First-principles data

Zn2SnSiO6 (space group R3), on the lattice of Zn2SnGeO6 by DFT (PBEsol) => effective mass of electrons 0.22 m0
CGaTaZr (space group P6₃mc, no. 186) by DFT (r2SCAN) => density ρ 9.525 g/cm³, avg. NN distance rNN 2.376 Å
In2Sb2STe5, sheet, on the lattice of Bi2Sb2STe5 by DFT (PBEsol) => avg. NN distance rNN 2.852 Å, thickness t measured between outermost atomic centres 6.873 Å, mean bond length between the In site and its 6 nearest neighbours 2.913 Å
V2CoIrSi2 (space group P-4m2), +2% uniaxial strain along [110] by B1WC => calculated direct band gap 1.220 eV
Pb₄Se₃Te (space group Cm, no. 8) by hybrid DFT (HSE06) (remark: doubtful: the cells may differ in a second way, such as a distortion that only some of them made, so their differences needn't come from the stated change) => calculated band gap 0.55 eV
Al₂CLa₂Ru₂ (space group C2/m, no. 12) by DFT (PBEsol) => lattice parameter a 11.11 Å, b-axis length 4.296 Å, length of lattice vector c 7.443 Å, density ρ 6.651 g/cm³, avg. NN distance rNN 2.306 Å, conventional unit-cell parameter β 129.9 degrees
Cl₆NbV (space group Fm3̄m, no. 225) by DFT (r2SCAN) => volume 28.7 Å^3/atom
AsC₂Mn₄Ni (space group P6̄m2, no. 187), +1.6% biaxial strain in the (11-20) plane, other dimensions held by MACE-MPA-0 (machine-learned potential) => strain energy per atom 2.878 meV per atom, mean in-plane normal stress in the tension-positive convention 2.575 GPa
Nb2Ni5Pd5 (space group Pmmm) by MS2 => density of states within about 0.4 eV of the Fermi energy 0.859 states/eV per atom
Fe₃Ni (space group P4/mmm, no. 123) by EAM (force field) => θD from the mean sound velocity 414.6 K
NiOF3 (space group C2/m) by rVV10 => volume 12.2 Å^3/atom
Au₃NaTe₄Ti (space group P4̄3m, no. 215) by PBEsol+DMFT => maximum PM-phase persistent d-shell moment 0.000 Bohr magnetons, largest equal-time local magnetic moment of any d shell 1.601 Bohr magnetons
GeSi₇ (space group P4̄m2, no. 115) by GFN1-xTB (tight binding) => volume 22.2 Å^3/atom
TaS2 (space group R-3m), -1% uniaxial strain along [11-20] by BEEF-vdW => density of states within about 0.2 eV of the Fermi energy 0.520 states/eV per atom, mean Fermi speed 5.006 10⁵ m/s, strain energy per atom 0.966 meV per atom, applied uniaxial stress (σ > 0 for tension) -1.424 GPa
Co₄LaNaO₈ (space group F4̄3m, no. 216) by PBEsol+U => calculated direct band gap 1.977 eV
At₂Ca (space group P3̄m1, no. 164), +3% biaxial strain in the (0001) plane by r2SCAN+rVV10 => effective mass of electrons 0.22 m0
Mn₂NiS₄ (space group C2/m, no. 12) by DFT (r2SCAN) (remark: not the ground state; doubtful: it includes the strain energy of another functional's geometry) => formation energy -0.56 eV per atom
HfN₅Zr₄ (space group I4/mmm, no. 139) by PET-MAD-S 1.6 (machine-learned potential) => bulk modulus B 211 GPa
AuIn₂IrMg₄ (space group P6̄m2, no. 187) by MACE-MPA-0 (machine-learned potential) => volume 20.5 Å^3/atom
Ru₄Ta₃Ti (space group I4/mmm, no. 139) by PET-OMat-S (machine-learned potential) => formation energy -0.42 eV per atom
CoIn₄Pd (space group P4/mmm, no. 123) by DFT (PBEsol) => bulk modulus B 96 GPa
Ba₂IrS₆Zn (space group Fm3̄m, no. 225) by DFT (r2SCAN) => bulk modulus B 72 GPa
ilmenite O₃SnZn, -3% uniaxial strain along [0001] by hybrid DFT (HSE06) => calculated band gap 3.37 eV [measured: unstrained O3SnZn (R-3): optical gap 3.7 eV (at an unstated temperature, by optical absorption)]
SrNbNO2 (space group P4mm) by hybrid DFT (HSE06) => volume 14.0 Å^3/atom
Ge₂SeTe (space group Pm, no. 6) by r2SCAN+rVV10 (remark: doubtful: the gap is so narrow that the bands may be crossed or inverted) => calculated band gap 0.03 eV
B₄CoFeNi₂ (space group Pm, no. 6), -3% uniaxial strain along [100] by DFT (r2SCAN) => lattice parameter a 3.774 Å, b-axis length 3.007 Å, length of lattice vector c 5.402 Å, density ρ 7.459 g/cm³, avg. NN distance rNN 1.919 Å, minimum first-shell distance around Co 2.060 Å
FeO₆Pb₂Ta (space group P4/mmm, no. 123), -3.6% biaxial strain in the (110) plane by hybrid DFT (HSE06) (remark: not the ground state) => total magnetic moment per atom 0.50 Bohr magnetons per atom
AuIn₆NiPd₄ (space group I4/mmm, no. 139) by hybrid DFT (HSE06) => density of states within about 0.4 eV of the Fermi energy 0.233 states/eV per atom
S₆Sc₂Ta₃ (space group R32, no. 155) by PET-MAD-S 1.6 (machine-learned potential) => elastic modulus C44 87.78 GPa, isotropic Poisson ratio (VRH) 0.209, longitudinal wave velocity of the polycrystalline aggregate 5.555 km/s, polycrystalline shear wave velocity 3.371 km/s, θD from the mean sound velocity 425.6 K
Mg3Hg3Se4Te2 (space group P3m1), at 3 GPa by hybrid DFT (HSE06) => calculated direct band gap 0.453 eV
BiCa₂O₆Ta (space group C2/m, no. 12) by DFT (PBEsol) => polycrystalline shear wave velocity 2.884 km/s, θD from the mean sound velocity 400.9 K
CoNi₄Pd₃ (space group Cmmm, no. 65) by PET-OMat-S (machine-learned potential) (remark: without LO-TO splitting) => highest optical phonon frequency at Γ 252 cm⁻¹